[Boltzmann equation in PET-MAD, on a structure that the potential relaxed and DFT didn't] CaBi2Te4 (space group R-3m), temperature: 300: average lattice thermal conductivity at room temperature from the Boltzmann transport equation with a machine-learned potential = 1.84 W/(m K), κL along the highest-κL direction (BTE, MLIP, 300 K) = 2.45 W/(m K), lowest principal lattice thermal conductivity (LTC) at room temperature from a phonon BTE calculation with a machine learning potential (MLP) = 0.63 W/(m K), max-to-min anisotropy ratio of the phonon thermal conductivity at room temperature from BTE calculations with a machine-learned force field = 3.89, isotropic average of κl at room temperature in the absence of isotopic disorder (MLFF-based Boltzmann transport calculation) = 1.86 W/(m K), mean relative phonon linewidth at room temperature (BTE, machine-learning potential) = 1.97 %
[Boltzmann equation in PET-MAD, on a structure that the potential relaxed and DFT didn't] PbMg2V2O8 (space group I4_1cd, #110), temperature: 300: average lattice thermal conductivity at room temperature from the Boltzmann transport equation with a machine-learned potential = 2.23 W/(m K), κL along the highest-κL direction (BTE, MLIP, 300 K) = 2.73 W/(m K), lowest principal lattice thermal conductivity (LTC) at room temperature from a phonon BTE calculation with a machine learning potential (MLP) = 1.98 W/(m K), max-to-min anisotropy ratio of the phonon thermal conductivity at room temperature from BTE calculations with a machine-learned force field = 1.38, isotropic average of κl at room temperature in the absence of isotopic disorder (MLFF-based Boltzmann transport calculation) = 2.23 W/(m K), mean relative phonon linewidth at room temperature (BTE, machine-learning potential) = 2.39 %
[Boltzmann equation in PET-MAD, on a structure that the potential relaxed and DFT didn't] MgZnPtO4 (space group Imma, #74), temperature: 300: average lattice thermal conductivity at room temperature from the Boltzmann transport equation with a machine-learned potential = 27.34 W/(m K), κL along the highest-κL direction (BTE, MLIP, 300 K) = 37.11 W/(m K), lowest principal lattice thermal conductivity (LTC) at room temperature from a phonon BTE calculation with a machine learning potential (MLP) = 20.98 W/(m K), max-to-min anisotropy ratio of the phonon thermal conductivity at room temperature from BTE calculations with a machine-learned force field = 1.77, isotropic average of κl at room temperature in the absence of isotopic disorder (MLFF-based Boltzmann transport calculation) = 27.99 W/(m K), mean relative phonon linewidth at room temperature (BTE, machine-learning potential) = 1.00 %
[Boltzmann equation in PET-OMat, on a structure that the potential relaxed and DFT didn't] BaFe4O7 (space group C2/c, #15), temperature: 300: average lattice thermal conductivity at room temperature from the Boltzmann transport equation with a machine-learned potential = 2.33 W/(m K), κL along the highest-κL direction (BTE, MLIP, 300 K) = 3.40 W/(m K), lowest principal lattice thermal conductivity (LTC) at room temperature from a phonon BTE calculation with a machine learning potential (MLP) = 1.51 W/(m K), max-to-min anisotropy ratio of the phonon thermal conductivity at room temperature from BTE calculations with a machine-learned force field = 2.25, isotropic average of κl at room temperature in the absence of isotopic disorder (MLFF-based Boltzmann transport calculation) = 2.33 W/(m K), mean relative phonon linewidth at room temperature (BTE, machine-learning potential) = 3.04 %
[Boltzmann equation in PET-OMat, on a structure that the potential relaxed and DFT didn't] PrBr3 (space group P63/m), temperature: 300: average lattice thermal conductivity at room temperature from the Boltzmann transport equation with a machine-learned potential = 1.08 W/(m K), κL along the highest-κL direction (BTE, MLIP, 300 K) = 1.74 W/(m K), lowest principal lattice thermal conductivity (LTC) at room temperature from a phonon BTE calculation with a machine learning potential (MLP) = 0.75 W/(m K), max-to-min anisotropy ratio of the phonon thermal conductivity at room temperature from BTE calculations with a machine-learned force field = 2.33, isotropic average of κl at room temperature in the absence of isotopic disorder (MLFF-based Boltzmann transport calculation) = 1.08 W/(m K), mean relative phonon linewidth at room temperature (BTE, machine-learning potential) = 3.39 %
[Boltzmann equation in PET-OMat, on a structure that the potential relaxed and DFT didn't] magnesium chromite (MgCr2O4) (space group Fd-3m, #227), temperature: 300: average lattice thermal conductivity at room temperature from the Boltzmann transport equation with a machine-learned potential = 51.56 W/(m K), κL along the highest-κL direction (BTE, MLIP, 300 K) = 51.56 W/(m K), lowest principal lattice thermal conductivity (LTC) at room temperature from a phonon BTE calculation with a machine learning potential (MLP) = 51.56 W/(m K), max-to-min anisotropy ratio of the phonon thermal conductivity at room temperature from BTE calculations with a machine-learned force field = 1.00, isotropic average of κl at room temperature in the absence of isotopic disorder (MLFF-based Boltzmann transport calculation) = 52.66 W/(m K), mean relative phonon linewidth at room temperature (BTE, machine-learning potential) = 0.43 %
[Boltzmann equation in PET-MAD, on a structure that the potential relaxed and DFT didn't] Mo2O4(P2O7) (space group Pc, #7), temperature: 300: average lattice thermal conductivity at room temperature from the Boltzmann transport equation with a machine-learned potential = 1.55 W/(m K), κL along the highest-κL direction (BTE, MLIP, 300 K) = 2.29 W/(m K), lowest principal lattice thermal conductivity (LTC) at room temperature from a phonon BTE calculation with a machine learning potential (MLP) = 1.10 W/(m K), max-to-min anisotropy ratio of the phonon thermal conductivity at room temperature from BTE calculations with a machine-learned force field = 2.07, isotropic average of κl at room temperature in the absence of isotopic disorder (MLFF-based Boltzmann transport calculation) = 1.56 W/(m K), mean relative phonon linewidth at room temperature (BTE, machine-learning potential) = 4.83 %
[Boltzmann equation in PET-MAD, on a structure that the potential relaxed and DFT didn't] yttrium pyrosilicate (Y2Si2O7) (space group P2_1/c, #14), temperature: 300: average lattice thermal conductivity at room temperature from the Boltzmann transport equation with a machine-learned potential = 6.00 W/(m K), κL along the highest-κL direction (BTE, MLIP, 300 K) = 6.84 W/(m K), lowest principal lattice thermal conductivity (LTC) at room temperature from a phonon BTE calculation with a machine learning potential (MLP) = 5.51 W/(m K), max-to-min anisotropy ratio of the phonon thermal conductivity at room temperature from BTE calculations with a machine-learned force field = 1.24, isotropic average of κl at room temperature in the absence of isotopic disorder (MLFF-based Boltzmann transport calculation) = 6.00 W/(m K), mean relative phonon linewidth at room temperature (BTE, machine-learning potential) = 1.72 % [observed: Y2Si2O7 (C2/m): thermal conductivity = 6.3 W/(m K) (polycrystal, 295 K, steady-state thermoreflectance)]
[Boltzmann equation in PET-MAD, on a structure that the potential relaxed and DFT didn't] Cu2ZnGeS4 (space group I-4), temperature: 300: average lattice thermal conductivity at room temperature from the Boltzmann transport equation with a machine-learned potential = 6.45 W/(m K), κL along the highest-κL direction (BTE, MLIP, 300 K) = 6.46 W/(m K), lowest principal lattice thermal conductivity (LTC) at room temperature from a phonon BTE calculation with a machine learning potential (MLP) = 6.44 W/(m K), max-to-min anisotropy ratio of the phonon thermal conductivity at room temperature from BTE calculations with a machine-learned force field = 1.00, isotropic average of κl at room temperature in the absence of isotopic disorder (MLFF-based Boltzmann transport calculation) = 6.50 W/(m K), mean relative phonon linewidth at room temperature (BTE, machine-learning potential) = 3.46 %
[Boltzmann equation in PET-MAD, on a structure that the potential relaxed and DFT didn't] germanium ditelluride (GeTe2) (space group I4_1/acd, #142), temperature: 300: average lattice thermal conductivity at room temperature from the Boltzmann transport equation with a machine-learned potential = 0.31 W/(m K), κL along the highest-κL direction (BTE, MLIP, 300 K) = 0.37 W/(m K), lowest principal lattice thermal conductivity (LTC) at room temperature from a phonon BTE calculation with a machine learning potential (MLP) = 0.28 W/(m K), max-to-min anisotropy ratio of the phonon thermal conductivity at room temperature from BTE calculations with a machine-learned force field = 1.31, isotropic average of κl at room temperature in the absence of isotopic disorder (MLFF-based Boltzmann transport calculation) = 0.31 W/(m K), mean relative phonon linewidth at room temperature (BTE, machine-learning potential) = 1.88 %
[Boltzmann equation in PET-MAD, on a structure that the potential relaxed and DFT didn't] copper gallium telluride (CuGaTe2) (space group P-4m2, #115), temperature: 300: average lattice thermal conductivity at room temperature from the Boltzmann transport equation with a machine-learned potential = 14.90 W/(m K), κL along the highest-κL direction (BTE, MLIP, 300 K) = 15.57 W/(m K), lowest principal lattice thermal conductivity (LTC) at room temperature from a phonon BTE calculation with a machine learning potential (MLP) = 13.57 W/(m K), max-to-min anisotropy ratio of the phonon thermal conductivity at room temperature from BTE calculations with a machine-learned force field = 1.15, isotropic average of κl at room temperature in the absence of isotopic disorder (MLFF-based Boltzmann transport calculation) = 15.31 W/(m K), mean relative phonon linewidth at room temperature (BTE, machine-learning potential) = 0.97 % [observed: CuGaTe2 (chalcopyrite, I-42d): thermal conductivity = 0.064 W/(cm K)]
[Boltzmann equation in PET-MAD, on a structure that the potential relaxed and DFT didn't] CuHgZnGaTe4 (space group I-4, #82), temperature: 300: average lattice thermal conductivity at room temperature from the Boltzmann transport equation with a machine-learned potential = 2.63 W/(m K), κL along the highest-κL direction (BTE, MLIP, 300 K) = 2.69 W/(m K), lowest principal lattice thermal conductivity (LTC) at room temperature from a phonon BTE calculation with a machine learning potential (MLP) = 2.52 W/(m K), max-to-min anisotropy ratio of the phonon thermal conductivity at room temperature from BTE calculations with a machine-learned force field = 1.07, isotropic average of κl at room temperature in the absence of isotopic disorder (MLFF-based Boltzmann transport calculation) = 2.66 W/(m K), mean relative phonon linewidth at room temperature (BTE, machine-learning potential) = 1.84 %
[Boltzmann equation in PET-OMat, on a structure that the potential relaxed and DFT didn't] MgNiO2 (space group P4/mmm), temperature: 300 (remark: without scattering by spins): average lattice thermal conductivity at room temperature from the Boltzmann transport equation with a machine-learned potential = 32.85 W/(m K), κL along the highest-κL direction (BTE, MLIP, 300 K) = 33.91 W/(m K), lowest principal lattice thermal conductivity (LTC) at room temperature from a phonon BTE calculation with a machine learning potential (MLP) = 30.75 W/(m K), max-to-min anisotropy ratio of the phonon thermal conductivity at room temperature from BTE calculations with a machine-learned force field = 1.10, isotropic average of κl at room temperature in the absence of isotopic disorder (MLFF-based Boltzmann transport calculation) = 34.09 W/(m K), κph(300 K) along a from Boltzmann transport with a machine-learned force field = 33.91 W/(m K)
[Boltzmann equation in PET-MAD, on a structure that the potential relaxed and DFT didn't] hafnia (HfO2) (space group P4_2/mnm, #136), temperature: 300, grain: 20: average lattice thermal conductivity at room temperature from the Boltzmann transport equation with a machine-learned potential = 25.03 W/(m K), κL along the highest-κL direction (BTE, MLIP, 300 K) = 31.19 W/(m K), lowest principal lattice thermal conductivity (LTC) at room temperature from a phonon BTE calculation with a machine learning potential (MLP) = 21.95 W/(m K), max-to-min anisotropy ratio of the phonon thermal conductivity at room temperature from BTE calculations with a machine-learned force field = 1.42, isotropic average of κl at room temperature in the absence of isotopic disorder (MLFF-based Boltzmann transport calculation) = 25.18 W/(m K), mean relative phonon linewidth at room temperature (BTE, machine-learning potential) = 1.41 % [observed: HfO2 (phase not stated): thermal conductivity = 1.14 W/(m K) (298 to 698 K)]
[Boltzmann equation in PET-OMAD, on a structure that the potential relaxed and DFT didn't] HgCdS2 (space group P-4m2, #115), temperature: 300, grain: 50: average lattice thermal conductivity at room temperature from the Boltzmann transport equation with a machine-learned potential = 1.75 W/(m K), κL along the highest-κL direction (BTE, MLIP, 300 K) = 1.95 W/(m K), lowest principal lattice thermal conductivity (LTC) at room temperature from a phonon BTE calculation with a machine learning potential (MLP) = 1.35 W/(m K), max-to-min anisotropy ratio of the phonon thermal conductivity at room temperature from BTE calculations with a machine-learned force field = 1.44, isotropic average of κl at room temperature in the absence of isotopic disorder (MLFF-based Boltzmann transport calculation) = 1.77 W/(m K), mean relative phonon linewidth at room temperature (BTE, machine-learning potential) = 3.74 %
[Boltzmann equation in PET-MAD, on a structure that the potential relaxed and DFT didn't] K6Cd3V4S16 (space group I-43d, #220), temperature: 300: average lattice thermal conductivity at room temperature from the Boltzmann transport equation with a machine-learned potential = 0.51 W/(m K), κL along the highest-κL direction (BTE, MLIP, 300 K) = 0.51 W/(m K), lowest principal lattice thermal conductivity (LTC) at room temperature from a phonon BTE calculation with a machine learning potential (MLP) = 0.51 W/(m K), max-to-min anisotropy ratio of the phonon thermal conductivity at room temperature from BTE calculations with a machine-learned force field = 1.00, isotropic average of κl at room temperature in the absence of isotopic disorder (MLFF-based Boltzmann transport calculation) = 0.52 W/(m K), mean relative phonon linewidth at room temperature (BTE, machine-learning potential) = 6.27 %
[Boltzmann equation in PET-MAD, on a structure that the potential relaxed and DFT didn't] LaRhTeO6 (space group P312, #149), temperature: 300: average lattice thermal conductivity at room temperature from the Boltzmann transport equation with a machine-learned potential = 5.93 W/(m K), κL along the highest-κL direction (BTE, MLIP, 300 K) = 6.51 W/(m K), lowest principal lattice thermal conductivity (LTC) at room temperature from a phonon BTE calculation with a machine learning potential (MLP) = 4.76 W/(m K), max-to-min anisotropy ratio of the phonon thermal conductivity at room temperature from BTE calculations with a machine-learned force field = 1.37, isotropic average of κl at room temperature in the absence of isotopic disorder (MLFF-based Boltzmann transport calculation) = 5.95 W/(m K), mean relative phonon linewidth at room temperature (BTE, machine-learning potential) = 1.13 %
[Boltzmann equation in PET-OMat, on a structure that the potential relaxed and DFT didn't] CuMg5O6 (space group C2, #5), temperature: 300 (remark: without scattering by spins): average lattice thermal conductivity at room temperature from the Boltzmann transport equation with a machine-learned potential = 10.39 W/(m K), isotropic average of κl at room temperature in the absence of isotopic disorder (MLFF-based Boltzmann transport calculation) = 10.93 W/(m K)
[Boltzmann equation in PET-MAD, on a structure that the potential relaxed and DFT didn't] LaMg2SbO6 (space group R3), temperature: 300: average lattice thermal conductivity at room temperature from the Boltzmann transport equation with a machine-learned potential = 4.54 W/(m K), κL along the highest-κL direction (BTE, MLIP, 300 K) = 4.68 W/(m K), lowest principal lattice thermal conductivity (LTC) at room temperature from a phonon BTE calculation with a machine learning potential (MLP) = 4.26 W/(m K), max-to-min anisotropy ratio of the phonon thermal conductivity at room temperature from BTE calculations with a machine-learned force field = 1.10, isotropic average of κl at room temperature in the absence of isotopic disorder (MLFF-based Boltzmann transport calculation) = 4.55 W/(m K), mean relative phonon linewidth at room temperature (BTE, machine-learning potential) = 1.95 %
[Boltzmann equation in PET-MAD, on a structure that the potential relaxed and DFT didn't] MgHfTiO5 (space group Pnma, #62), temperature: 300: average lattice thermal conductivity at room temperature from the Boltzmann transport equation with a machine-learned potential = 4.53 W/(m K), κL along the highest-κL direction (BTE, MLIP, 300 K) = 7.30 W/(m K), lowest principal lattice thermal conductivity (LTC) at room temperature from a phonon BTE calculation with a machine learning potential (MLP) = 2.92 W/(m K), max-to-min anisotropy ratio of the phonon thermal conductivity at room temperature from BTE calculations with a machine-learned force field = 2.50, isotropic average of κl at room temperature in the absence of isotopic disorder (MLFF-based Boltzmann transport calculation) = 4.54 W/(m K), mean relative phonon linewidth at room temperature (BTE, machine-learning potential) = 3.40 %
[Boltzmann equation in PET-MAD, on a structure that the potential relaxed and DFT didn't] Mg2Sn3S8 (space group C2/m, #12), temperature: 300: average lattice thermal conductivity at room temperature from the Boltzmann transport equation with a machine-learned potential = 2.81 W/(m K), κL along the highest-κL direction (BTE, MLIP, 300 K) = 4.19 W/(m K), lowest principal lattice thermal conductivity (LTC) at room temperature from a phonon BTE calculation with a machine learning potential (MLP) = 0.99 W/(m K), max-to-min anisotropy ratio of the phonon thermal conductivity at room temperature from BTE calculations with a machine-learned force field = 4.25, isotropic average of κl at room temperature in the absence of isotopic disorder (MLFF-based Boltzmann transport calculation) = 2.83 W/(m K), mean relative phonon linewidth at room temperature (BTE, machine-learning potential) = 3.80 %
[Boltzmann equation in PET-MAD, on a structure that the potential relaxed and DFT didn't] BeGa2Se4 (space group I-4), temperature: 300: average lattice thermal conductivity at room temperature from the Boltzmann transport equation with a machine-learned potential = 11.34 W/(m K), κL along the highest-κL direction (BTE, MLIP, 300 K) = 12.41 W/(m K), lowest principal lattice thermal conductivity (LTC) at room temperature from a phonon BTE calculation with a machine learning potential (MLP) = 10.81 W/(m K), max-to-min anisotropy ratio of the phonon thermal conductivity at room temperature from BTE calculations with a machine-learned force field = 1.15, isotropic average of κl at room temperature in the absence of isotopic disorder (MLFF-based Boltzmann transport calculation) = 11.84 W/(m K), mean relative phonon linewidth at room temperature (BTE, machine-learning potential) = 0.63 %
[Boltzmann equation in PET-MAD, on a structure that the potential relaxed and DFT didn't] CdZnSb2 (space group Pca2_1, #29), temperature: 300: average lattice thermal conductivity at room temperature from the Boltzmann transport equation with a machine-learned potential = 0.61 W/(m K), κL along the highest-κL direction (BTE, MLIP, 300 K) = 0.67 W/(m K), lowest principal lattice thermal conductivity (LTC) at room temperature from a phonon BTE calculation with a machine learning potential (MLP) = 0.50 W/(m K), max-to-min anisotropy ratio of the phonon thermal conductivity at room temperature from BTE calculations with a machine-learned force field = 1.33, isotropic average of κl at room temperature in the absence of isotopic disorder (MLFF-based Boltzmann transport calculation) = 0.61 W/(m K), mean relative phonon linewidth at room temperature (BTE, machine-learning potential) = 6.66 %
[Boltzmann equation in PET-MAD, on a structure that the potential relaxed and DFT didn't] Pt2GeP2S (space group Pm, #6), temperature: 300: average lattice thermal conductivity at room temperature from the Boltzmann transport equation with a machine-learned potential = 34.81 W/(m K), κL along the highest-κL direction (BTE, MLIP, 300 K) = 40.93 W/(m K), lowest principal lattice thermal conductivity (LTC) at room temperature from a phonon BTE calculation with a machine learning potential (MLP) = 30.16 W/(m K), max-to-min anisotropy ratio of the phonon thermal conductivity at room temperature from BTE calculations with a machine-learned force field = 1.36, isotropic average of κl at room temperature in the absence of isotopic disorder (MLFF-based Boltzmann transport calculation) = 35.92 W/(m K), mean relative phonon linewidth at room temperature (BTE, machine-learning potential) = 0.33 %
[Boltzmann equation in PET-MAD, on a structure that the potential relaxed and DFT didn't] PbAl2O4 (space group Ama2), temperature: 300: average lattice thermal conductivity at room temperature from the Boltzmann transport equation with a machine-learned potential = 2.38 W/(m K), κL along the highest-κL direction (BTE, MLIP, 300 K) = 3.13 W/(m K), lowest principal lattice thermal conductivity (LTC) at room temperature from a phonon BTE calculation with a machine learning potential (MLP) = 1.99 W/(m K), max-to-min anisotropy ratio of the phonon thermal conductivity at room temperature from BTE calculations with a machine-learned force field = 1.58, isotropic average of κl at room temperature in the absence of isotopic disorder (MLFF-based Boltzmann transport calculation) = 2.39 W/(m K), mean relative phonon linewidth at room temperature (BTE, machine-learning potential) = 2.82 %
[Boltzmann equation in PET-MAD, on a structure that the potential relaxed and DFT didn't] PbLaY3Si3O13 (space group P63), temperature: 300: average lattice thermal conductivity at room temperature from the Boltzmann transport equation with a machine-learned potential = 1.76 W/(m K), κL along the highest-κL direction (BTE, MLIP, 300 K) = 2.44 W/(m K), lowest principal lattice thermal conductivity (LTC) at room temperature from a phonon BTE calculation with a machine learning potential (MLP) = 1.42 W/(m K), max-to-min anisotropy ratio of the phonon thermal conductivity at room temperature from BTE calculations with a machine-learned force field = 1.73, isotropic average of κl at room temperature in the absence of isotopic disorder (MLFF-based Boltzmann transport calculation) = 1.76 W/(m K), mean relative phonon linewidth at room temperature (BTE, machine-learning potential) = 2.49 %
[Boltzmann equation in PET-MAD, on a structure that the potential relaxed and DFT didn't] La3AlTe6 (space group Cmc2_1, #36), temperature: 300: average lattice thermal conductivity at room temperature from the Boltzmann transport equation with a machine-learned potential = 1.47 W/(m K), κL along the highest-κL direction (BTE, MLIP, 300 K) = 1.65 W/(m K), lowest principal lattice thermal conductivity (LTC) at room temperature from a phonon BTE calculation with a machine learning potential (MLP) = 1.27 W/(m K), max-to-min anisotropy ratio of the phonon thermal conductivity at room temperature from BTE calculations with a machine-learned force field = 1.30, isotropic average of κl at room temperature in the absence of isotopic disorder (MLFF-based Boltzmann transport calculation) = 1.48 W/(m K), mean relative phonon linewidth at room temperature (BTE, machine-learning potential) = 1.19 %
[Boltzmann equation in PET-MAD, on a structure that the potential relaxed and DFT didn't] In2SiTe (space group I-42d, #122), temperature: 300: average lattice thermal conductivity at room temperature from the Boltzmann transport equation with a machine-learned potential = 5.10 W/(m K), κL along the highest-κL direction (BTE, MLIP, 300 K) = 5.33 W/(m K), lowest principal lattice thermal conductivity (LTC) at room temperature from a phonon BTE calculation with a machine learning potential (MLP) = 4.65 W/(m K), max-to-min anisotropy ratio of the phonon thermal conductivity at room temperature from BTE calculations with a machine-learned force field = 1.15, isotropic average of κl at room temperature in the absence of isotopic disorder (MLFF-based Boltzmann transport calculation) = 5.17 W/(m K), mean relative phonon linewidth at room temperature (BTE, machine-learning potential) = 0.80 %
[Boltzmann equation in PET-MAD, on a structure that the potential relaxed and DFT didn't] lithium zinc vanadate (LiZnVO4) (space group R-3, #148), temperature: 300: average lattice thermal conductivity at room temperature from the Boltzmann transport equation with a machine-learned potential = 4.00 W/(m K), κL along the highest-κL direction (BTE, MLIP, 300 K) = 4.43 W/(m K), lowest principal lattice thermal conductivity (LTC) at room temperature from a phonon BTE calculation with a machine learning potential (MLP) = 3.78 W/(m K), max-to-min anisotropy ratio of the phonon thermal conductivity at room temperature from BTE calculations with a machine-learned force field = 1.17, isotropic average of κl at room temperature in the absence of isotopic disorder (MLFF-based Boltzmann transport calculation) = 4.03 W/(m K), mean relative phonon linewidth at room temperature (BTE, machine-learning potential) = 1.83 %
[Boltzmann equation in PET-OMat, on a structure that the potential relaxed and DFT didn't] praseodymium oxytelluride (Pr2O2Te) (space group I4/mmm, #139), temperature: 300: average lattice thermal conductivity at room temperature from the Boltzmann transport equation with a machine-learned potential = 8.64 W/(m K), κL along the highest-κL direction (BTE, MLIP, 300 K) = 11.33 W/(m K), lowest principal lattice thermal conductivity (LTC) at room temperature from a phonon BTE calculation with a machine learning potential (MLP) = 3.26 W/(m K), max-to-min anisotropy ratio of the phonon thermal conductivity at room temperature from BTE calculations with a machine-learned force field = 3.48, isotropic average of κl at room temperature in the absence of isotopic disorder (MLFF-based Boltzmann transport calculation) = 8.81 W/(m K), mean relative phonon linewidth at room temperature (BTE, machine-learning potential) = 1.20 %
[Boltzmann equation in PET-MAD, on a structure that the potential relaxed and DFT didn't] zinc silicon phosphide (ZnSiP2) (space group I-42d, #122), temperature: 300: average lattice thermal conductivity at room temperature from the Boltzmann transport equation with a machine-learned potential = 25.82 W/(m K), κL along the highest-κL direction (BTE, MLIP, 300 K) = 26.43 W/(m K), lowest principal lattice thermal conductivity (LTC) at room temperature from a phonon BTE calculation with a machine learning potential (MLP) = 24.60 W/(m K), max-to-min anisotropy ratio of the phonon thermal conductivity at room temperature from BTE calculations with a machine-learned force field = 1.07, isotropic average of κl at room temperature in the absence of isotopic disorder (MLFF-based Boltzmann transport calculation) = 26.82 W/(m K), mean relative phonon linewidth at room temperature (BTE, machine-learning potential) = 0.70 %
[Boltzmann equation in PET-OMat, on a structure that the potential relaxed and DFT didn't] FeAlB2O6 (space group P312, #149), temperature: 300, grain: 20: average lattice thermal conductivity at room temperature from the Boltzmann transport equation with a machine-learned potential = 14.22 W/(m K), κL along the highest-κL direction (BTE, MLIP, 300 K) = 14.23 W/(m K), lowest principal lattice thermal conductivity (LTC) at room temperature from a phonon BTE calculation with a machine learning potential (MLP) = 14.20 W/(m K), max-to-min anisotropy ratio of the phonon thermal conductivity at room temperature from BTE calculations with a machine-learned force field = 1.00, isotropic average of κl at room temperature in the absence of isotopic disorder (MLFF-based Boltzmann transport calculation) = 14.42 W/(m K), mean relative phonon linewidth at room temperature (BTE, machine-learning potential) = 1.06 %